DFT results

Task: estimate the r2SCAN+rVV10 result for Sc3SbTe2 (space group #166).
Answer: bulk modulus 71 GPa

Q: What does DFT (r2SCAN) give for rock-salt LaN (space group Fm-3m)?
A: The bulk modulus is 132 GPa.
Experimentally, it has a bulk modulus of 135 GPa (rocksalt (B1), powder, 300 K, high-pressure XRD).

Q: What does DFT (r2SCAN) give for Ti4AlC3 (space group P63/mmc)?
A: The bulk modulus is 183 GPa.

Q: What does DFT (r2SCAN) give for rock-salt ThN (space group Fm-3m)?
A: The bulk modulus is 186 GPa.
As measured, it has a bulk modulus of 175 GPa (298 K).

Task: estimate the DFT (r2SCAN) result for ZrFe6Ge4 (space group R-3m).
Answer: bulk modulus 148 GPa

Q: What does DFT (r2SCAN) give for the molybdenum aluminum germanide MoAlGe (space group #153)?
A: The bulk modulus is 176 GPa.

Q: What does DFT (r2SCAN) give for intermetallic MnGa2 (space group #123)?
A: The bulk modulus is 84 GPa.

Q: What does DFT (r2SCAN) give for the titanium nickel phosphide TiNi4P2 (space group #136)?
A: The bulk modulus is 208 GPa.

Task: estimate the DFT (r2SCAN) result for the titanium iridium germanide TiIrGe (space group #62).
Answer: bulk modulus 205 GPa

Q: What does DFT (r2SCAN) give for rock salt PaN?
A: The bulk modulus is 234 GPa.

Q: What does DFT (r2SCAN) give for the nickel zirconium germanide Ni2ZrGe (space group #194)?
A: The bulk modulus is 176 GPa.

Q: What does r2SCAN+rVV10 give for Zn2GaO2N (space group #36)?
A: The bulk modulus is 164 GPa.

Task: estimate the DFT (r2SCAN) result for ordered MoAs0.5P1.5 (space group #8).
Answer: bulk modulus 174 GPa

Task: estimate the DFT (r2SCAN) result for the yttrium titanium nitride Y5Ti3N8 (space group #166).
Answer: bulk modulus 204 GPa

Q: What does DFT (r2SCAN) give for the iridium zinc silicide Ir2ZnSi (space group #123)?
A: The bulk modulus is 237 GPa.

Q: What does r2SCAN+rVV10 give for α-AlAsO4?
A: The bulk modulus is 38 GPa.
When AlAsO4 (P3121) is measured, the bulk modulus is 36 GPa (low-quartz type, single crystal, single-crystal X-ray diffraction in diamond-anvil cell).

Q: What does DFT (r2SCAN) give for SiO2 (space group I-42d)?
A: The bulk modulus is 26 GPa.
As measured, SiO2 (amorphous) has a bulk modulus of 37.8 GPa (298 K).

Task: estimate the DFT (r2SCAN) result for LuZr (space group P-6m2).
Answer: bulk modulus 70 GPa

Q: What does DFT (r2SCAN) give for the lanthanum aluminum oxide La3AlO6 (space group #36)?
A: The bulk modulus is 125 GPa.

Task: estimate the DFT (r2SCAN) result for the barium tantalum oxide BaTaO3 (space group #221).
Answer: bulk modulus 196 GPa

Task: estimate the DFT (r2SCAN) result for intermetallic Pd6Cu3Sn (space group #11).
Answer: bulk modulus 165 GPa

Q: What does DFT (r2SCAN) give for AlGeTe3 (space group #162)?
A: The bulk modulus is 21 GPa.

Task: estimate the r2SCAN+rVV10 result for Cs2GeO2Se (space group #2).
Answer: bulk modulus 21 GPa

Q: What does DFT (r2SCAN) give for intermetallic NdCu2Al5 (space group #71)?
A: The bulk modulus is 99 GPa.